{"compound": "Cs2TlCl5", "space_group": "I4mm", "system": "-0.75% uniaxial strain along [110]", "measured": "unstrained Cs2TlCl5 (Pnma): volume 32.49 Å³/atom (diffraction)", "method": "DFT-HSE06", "V/N [Å^3/atom]": 38.5}
{"compound": "ScGe₂GaTe₅", "space_group": "P3m1", "method": "r2SCAN+rVV10", "D_calc [g/cc]": 5.996, "mean NN distance [Å]": 2.848, "cell parameter a [Å]": 4.120, "average Ga-site bond length (6 nearest neighbors) [Å]": 2.924}
{"compound": "Hf₆RhGa₂", "space_group": "P-62m", "system": "with the lattice vectors of Hf₆RhSn₂", "method": "DFT-PBEsol", "density of states within about 0.2 eV of the Fermi energy [states/eV per atom]": 1.090}
{"compound": "Ni3Pd2Al", "space_group": "C2/m", "system": "on the lattice of Ni3Cu2Al", "method": "DFT (LDA)", "computed band gap E_g [eV]": 0.00}
{"compound": "C18H18Br2N2O2", "space_group": "P-1", "system": "at 1 GPa", "method": "r2SCAN+D3(BJ)-ATM", "reciprocal of the direction-averaged inverse hole effective mass [mₑ]": 2.787}
{"compound": "TaNbSi₃C₅", "space_group": "P3m1", "system": "+2% strain applied along the [1-100] axis", "method": "SevenNet-0 (machine-learned potential)", "elastic strain energy [meV atom⁻¹]": 3.151, "uniaxial stress σ (positive in tension) [GPa]": 4.324}
{"compound": "MnFeCo₃PtNi₂", "space_group": "P2/m", "system": "(001)-plane biaxial strain: +3.6%", "method": "rVV10", "computed band gap E_g [eV]": 0.00}
{"compound": "CrMoFe2As4", "space_group": "Pm", "method": "DFT (LDA)", "total magnetic moment per atom [μ_B/atom]": 0.71}
{"compound": "InAl₃As₄", "space_group": "Fmm2", "method": "DFT-HSE06", "energy relative to the ordered Pmm2 structure [meV atom⁻¹]": -3.909}
{"compound": "In3Al2PSb4", "space_group": "C2", "method": "DFT-r2SCAN", "median photon energy hν for optical transitions [eV]": 3.545}
{"compound": "CaSb", "space_group": "P6₃/mmc", "system": "+4.5% (0001) biaxial strain, out-of-plane dimension fixed", "method": "SG4", "computed band gap E_g [eV]": 0.00}
{"compound": "Ga2PSb", "space_group": "P3m1", "system": "P3m1 order with 50% unlike pairs", "method": "HISS+SOC", "remark": "doubtful: so small a gap may close between the k-points", "computed band gap E_g [eV]": 0.04}
{"compound": "Ti₂WP₂", "space_group": "P4/mbm", "method": "DFT-PBEsol", "density of states within about 0.2 eV of the Fermi energy [states/eV per atom]": 0.571, "shear modulus (VRH average) [GPa]": 112.9, "modulus of elasticity (Hill average) [GPa]": 284.9, "C11 [GPa]": 352.8, "C12 [GPa]": 116.0, "C13 [GPa]": 142.9}
{"compound": "In2Pb5", "space_group": "R-3m", "method": "DFT-PBEsol", "D_calc [g/cc]": 10.37, "mean NN distance [Å]": 3.292, "cell parameter a [Å]": 5.485, "lattice constant c [Å]": 23.33, "avg. 1NN shell distance (Pb site) [Å]": 3.440}
{"compound": "ZnCdVN3", "space_group": "Cm", "method": "SevenNet-0+D3(BJ) (machine-learned potential)", "minimum optical phonon frequency ω_min at the Γ point (imaginary modes negative) [cm⁻¹]": 43.57}
{"compound": "MoAu₅", "space_group": "P2/m", "system": "+1.6% (001) biaxial strain, out-of-plane dimension fixed", "method": "HISS", "total magnetic moment per atom [μ_B/atom]": 0.00}